chalcopyrite CdGeP2 by DFT-r2SCAN -> volume per atom 22.5 A^3/atom [experimental value: volume 22.15 Å³/atom (diffraction)]
Al2 O3 (C2/m) by DFT-HSE06 -> calculated band gap 5.59 eV [experimental value: Al2 O3 (phase not stated): band gap 8.8 eV]
Cu2 In2 S3 Te1 (C2) by r2SCAN+rVV10 -> net magnetic moment μ 0.00 Bohr magnetons per atom
La2Mn3Cu9P7 (P-6) by DFT-r2SCAN -> mass density 6.58 g cm⁻³, decomposition energy ΔEd (compound minus competing phases) -20 meV per atom, cohesion energy 4.22 eV atom⁻¹, N(EF) 0.07 per eV per atom
Ga1 Re1 Si1 (P4/nmm) by DFT-r2SCAN -> mass density 11.56 g cm⁻³, decomposition energy ΔEd (compound minus competing phases) -43 meV per atom, cohesion energy 5.34 eV atom⁻¹
As4 Be1 Sn2 Zn1 (I-4) by ensemble Monte Carlo (on r2SCAN's valleys corrected by HSE06) -> electron drift velocity reduction from E_peak to 2E_peak 11 %, maximum electron drift velocity 1.01 10⁷ cm/s, applied field needed to bring electrons to 90% of their highest drift velocity 6.0 kV/cm, μe along the field (Monte Carlo) 4600 cm2/V·s, ensemble-averaged electron energy at a field strength of 100 kV/cm 0.398 eV, average electron velocity over the first 50 nm at 100 kV/cm 1.77 10⁷ cm/s
Al1 Cd1 Cu1 Te4 Zn1 (I-4) by DFT-r2SCAN -> volume per atom 29.5 A^3/atom
Tm2B5C (Pmc21) by DFT-PBEsol -> incompressibility 179 GPa